Simulation summary

* RbKNaF3 in Imm2: SCAN+rVV10 volume 18.2 Å³ per atom
* RuGa2 in Fddd: DFT (r2SCAN) volume 14.0 Å³ per atom
* MgCdInBi in Pmmm, -0.8% uniaxial strain along [001]: DFT (PBEsol) volume 24.7 Å³ per atom
* Cs2MgBrClI2 in Immm: DFT (LDA) volume 35.1 Å³ per atom
* MgHfPtZn in F-43m, at 5 GPa: optPBE-vdW volume 16.7 Å³ per atom
* BaWF6 in Fm-3m: DFT (r2SCAN) volume 23.6 Å³ per atom
* In4GaAs3Sb2 in R3m: PET-OMat-S (machine-learned potential) volume 31.3 Å³ per atom
* CGeSi6 in R3m: GFN1-xTB (tight binding) volume 19.7 Å³ per atom
* MgInAlO4 in R3m: MS0 volume 11.2 Å³ per atom
* B20 nickel monosilicide, -1.2% uniaxial strain along [111]: hybrid DFT (HSE06) volume 11.1 Å³ per atom [observed: unstrained NiSi (Pnma): volume = 12.09 Å³/atom (diffraction)]
* KRbGa2Te4 in I422: SCAN+rVV10 volume 32.7 Å³ per atom
* carbon in R-3m: vdW-DF3-opt1 volume 8.9 Å³ per atom [observed: C (Fd-3m): volume = 5.67 Å³/atom (303 K, diffraction)]
* Cd2Mg3ZnO6 in P1: DFT (r2SCAN) volume 13.1 Å³ per atom
* SrLa2Te2F4 in I4/mmm: hybrid DFT (HSE06) volume 21.1 Å³ per atom
* Ag6AsPS8 in Pm, -2.4% uniaxial strain along [100]: DFT (r2SCAN) volume 21.8 Å³ per atom
* SrIr2O6 in P-31m: MACE-MPA-0 (machine-learned potential) volume 14.6 Å³ per atom